{"compound": "SrHfO₃ (strontium hafnate)", "space_group": "Pnma", "method": "rVV10", "cell parameter a [Å]": 5.861, "b-axis lattice constant [Å]": 8.244, "c-axis lattice parameter [Å]": 5.821, "observed": "a = 4.069 Å (perovskite, pseudocubic cell, on the paper's own axes)"}
{"compound": "In2Te3", "space_group": "Imm2", "method": "LAK", "cell parameter a [Å]": 4.514, "b-axis lattice constant [Å]": 13.590, "c-axis lattice parameter [Å]": 6.481}
{"compound": "black orthorhombic cesium lead triiodide", "method": "HSE06+D3", "cell parameter a [Å]": 8.973, "b-axis lattice constant [Å]": 12.351, "c-axis lattice parameter [Å]": 8.140, "observed": "a = 10.434, b = 4.79, c = 17.761 Å (293 K, diffraction, on the paper's own axes)"}
{"compound": "1T-ZrSe2", "space_group": "P-3m1", "method": "BEEF-vdW", "cell parameter a [Å]": 3.814, "c-axis lattice parameter [Å]": 6.663, "observed": "a = 3.77 Å (CdI2 type)"}
{"compound": "γ-CuBr", "space_group": "F-43m", "method": "PBE0", "cell parameter a [Å]": 5.726, "observed": "a = 5.68 Å (cubic)"}
{"compound": "spinel zinc thiochromite", "method": "B3LYP", "cell parameter a [Å]": 10.156, "observed": "a = 9.983 Å (spinel)"}
{"compound": "AlB2-type terbium diboride", "method": "vdW-DF2", "cell parameter a [Å]": 3.336, "c-axis lattice parameter [Å]": 3.989, "observed": "a = 3.28, c = 3.86 Å (hexagonal)"}
{"compound": "hexagonal niobium disilicide", "method": "vdW-DF-cx", "cell parameter a [Å]": 4.788, "c-axis lattice parameter [Å]": 6.594, "observed": "a = 4.795 Å (hexagonal)"}